| Formula | Space group | Case | Method | Volume [Å³ per atom] | experimental value |
|---|---|---|---|---|---|
| SrHg2As2 | R-3m | - | PET-MAD-S 1.6 (machine-learned potential) | 28.5 | - |
| Nb4Cr | R-3m | - | MACE-MPA-0 (machine-learned potential) | 16.7 | - |
| LaNbO4 | I41/a | - | HSE06 | 14.1 | LaNbO4 (C2/c): volume 13.95 Å³/atom (diffraction) |
| Ti2Pd2GeSi | R3m | -1.2% (0001) biaxial strain | r²SCAN | 16.7 | - |
| Ti3Al | Pmmn | - | r²SCAN | 16.6 | Ti3Al (P63/mmc): volume 16.72 Å³/atom (300 K, diffraction) |
| ordered AlAs0.5Sb0.5 | Pmn21 | under 1.5 GPa pressure | PBEsol | 25.3 | - |
| In5AlAs3Bi3 | P3m1 | uniaxial [11-20] strain of -1% | PBEsol | 31.8 | - |
| face-centered cubic Au | - | +1.5% (111) biaxial strain | LDA | 16.8 | unstrained Au (Fm-3m): volume 16.96 Å³/atom (diffraction) |
| Ti5Cu3 | Im-3m | - | PET-OMAD-S (machine-learned potential) | 14.5 | - |
| Au4Si | I-42m | uniaxial [110] strain of -1.5% | r²SCAN | 18.0 | - |
| ScAu2Zn | Fm-3m | - | r2SCAN+D3(BJ)-ATM+SOC | 17.1 | - |
| Ca2Au2Ga | C2/m | - | HSE12s | 23.6 | - |